Computed values

At the PBE+D3(BJ) level, ordered Ga₀.₅Al₀.₅As (P3m1, #156) (pressurized to 0.5 GPa) shows a me* of 0.08 m_e.
At the r²SCAN level, AuLiTe₄ (P2/c, #13) shows a calculated minimum vertical band gap of 0.562 eV.
At the MACE-MPA-0 (machine-learned potential) level, SrRuO3 (I4/mcm) (-3% biaxial strain in the (001) plane, other dimensions held) shows an energy difference ΔE with respect to the unstrained lattice of 26.04 meV atom⁻¹ and a mean in-plane stress σ∥ (positive = tensile) of -11.98 GPa.
At the r²SCAN level, ordered Hf₀.₅Ti₀.₅W₂ (F-43m, #216) (remark: doubtful: it includes the strain energy of another functional's geometry) shows a formation enthalpy of -0.07 eV/atom.
According to PET-OMAD-S (machine-learned potential), Sr₆CN₂S (P4/mmm, #123) has a lowest zone-centre optic mode frequency (negative when imaginary) of -165.0 cm⁻¹.
According to GGA-PBE, VNbTa₂Si₂ (Amm2, #38) (pressurized to 6 GPa) has a mean density of states in a window of roughly ±0.2 eV centred on EF of 0.525 states/eV per atom.
At the GGA-PBEsol level, Re3B (Cmcm) (-1.6% uniaxial strain along [100]) shows a mean density of states in a window of roughly ±0.2 eV centred on EF of 0.544 states/eV per atom.
According to DFT-LDA, GeSSe (P3m1, #156) (remark: doubtful: it includes the strain energy of another functional's geometry) has a formation enthalpy of -0.22 eV/atom.
At the r²SCAN level, AgInTe₂ (I-42d, #122) (remark: without LO-TO splitting) shows an ω_max(Γ) of 164 cm⁻¹. Measurements on it find a highest zone-centre phonon of 168 cm⁻¹ (far-infrared reflectivity).
According to PET-MAD-S 1.6+D3(BJ) (machine-learned potential), Se (P3₁21, #152) (remark: doubtful: it relaxed to a cell whose proportions differ from the given one's by over 8%) has an arithmetic mean of the Voigt and Reuss shear moduli of 8.03 GPa, a VRH Young's modulus of 19.90 GPa, an elastic stiffness coefficient c11 of 14.72 GPa, an elastic stiffness coefficient c12 of 4.55 GPa, an elastic stiffness coefficient c13 of 8.79 GPa and an elastic stiffness coefficient c33 of 68.31 GPa. Measurements on it find a shear modulus of 9.2 GPa (hexagonal, 300 K, Voigt-Reuss-Hill average of measured single-crystal constants), a Young's modulus of 24 GPa, a C11 of 18.7 GPa (hexagonal, single crystal, 300 K), a C12 of 7.1 GPa (hexagonal, single crystal, 300 K), a C13 of 26.2 GPa (hexagonal, single crystal, 300 K) and a C33 of 76.1 GPa (trigonal, single crystal, 298 K).
At the GGA-PBEsol level, orthorhombic Mo₂C shows a lattice constant a of 4.705 Å, a b lattice parameter of 6.005 Å, a lattice constant c of 5.172 Å, a ρ of 9.268 g/cm³ and a mean nearest-neighbour distance of 2.083 Å. When Mo2C (Pbcn) is measured, a = 4.731 Å (powder XRD, on the paper's own axes) and the density is 8.9 g/cm³ (α).
According to PET-OMat-S (machine-learned potential), Al3Ga2N3As2 (Cm) has a formation enthalpy of -0.54 eV/atom.